| Crystal | Space group | Functional | Remark | Cell volume per atom [Å3/atom] | expt. |
|---|---|---|---|---|---|
| tetragonal Ti2NbAl5 | I4/mmm, No. 139 | DFT (r2SCAN) | - | 15.9 | - |
| Zr2NbAu | P4/mmm | DFT (r2SCAN) | - | 20.0 | - |
| tetragonal VAu8 | I4/mmm, No. 139 | MACE-MPA-0 (machine-learned potential) | not the ground state | 17.8 | - |
| monoclinic BaSr3N2FBr | P2/m, No. 10 | SevenNet-0+D3(BJ) (machine-learned potential) | - | 22.7 | - |
| rhombohedral Hf2PtNiSi2 | R3m, No. 160 | DFT (PBEsol) | - | 17.1 | - |
| monoclinic ZnN6 | C2, No. 5 | DFT (r2SCAN) | - | 13.9 | - |
| monoclinic Ag2Al | Cm, No. 8 | DFT (r2SCAN) | - | 16.6 | - |
| CdSn5S6 | C2/m | DFT (PBEsol) | - | 23.2 | - |
| Sr2NiMoO6 | Fm-3m | r2SCAN+rVV10 | - | 12.0 | Sr2NiMoO6 (I4/m): volume 12.16 Å³/atom (diffraction) |
| tetragonal Y2Pt2Ga | P4/mbm, No. 127 | DFT (PBEsol) | - | 20.5 | - |
| rhombohedral Co3Zn | R-3m, No. 166 | DFT (PBEsol) | - | 11.0 | - |
| orthorhombic Ca2MgO3 | Immm, No. 71 | r2SCAN+D4 | - | 12.3 | - |
| rhombohedral Ca4Pt2Pd | R-3m, No. 166 | DFT (r2SCAN) | - | 23.9 | - |
| orthorhombic AgCd2GaO4 | Aem2, No. 39 | DFT (r2SCAN) | - | 15.0 | - |
| Ta3Nb4Mn | P4/mmm | SevenNet-0 (machine-learned potential) | - | 17.4 | - |
| monoclinic Ti2SnS4Te2 | Cm, No. 8 | DFT-LDA | - | 22.6 | - |
| monoclinic ScIn2Ga4AlAs8 | Pm, No. 6 | DFT (PBEsol) | - | 24.7 | - |
| orthorhombic ordered Cs0.25K0.75ScTe2 | Imm2, No. 44 | PET-OMat-S (machine-learned potential) | - | 34.0 | - |
| monoclinic Ba2SrZn3O6 | C2, No. 5 | DFT (PBEsol) | - | 15.9 | - |
| monoclinic ordered AgSnSi1.5Ge0.5Te4 | C2/m, No. 12 | DFT (PBEsol) | - | 25.4 | - |
| trigonal LiCaGaF6 | P312, No. 149 | DFT (PBEsol) | - | 12.1 | - |
| hexagonal TaAg2 | P6/mmm, No. 191 | DFT (r2SCAN) | - | 17.0 | - |
| monoclinic K2NaH3Cl6 | C2/m, No. 12 | PET-OMAD-S (machine-learned potential) | - | 27.6 | - |
| monoclinic RbAgAu2Se2 | C2/m, No. 12 | SG4 | - | 28.8 | - |
| tetragonal FeRhCu2 | I-4m2, No. 119 | DFT (r2SCAN) | - | 12.4 | - |
| tetragonal MoFe4 | I4/m, No. 87 | EAM (force field) | - | 12.4 | - |
| rhombohedral Pb2ZrSnO6 | R3, No. 146 | BEEF-vdW | - | 14.5 | - |
| In3Ga2P2As3 | Cm | hybrid DFT (HSE06) | - | 25.0 | - |
| tetragonal Cs2CaI4 | I4/mmm, No. 139 | hybrid DFT (HSE06) | - | 52.5 | - |
| LiInMn4Rh6 | I4/mmm | DFT (r2SCAN) | - | 14.2 | - |
| Mg2SeS | P4/mmm | AM05 | - | 19.3 | - |
| orthorhombic Au2ZnAl2 | Pmmn, No. 59 | PET-OMat-S (machine-learned potential) | - | 17.7 | - |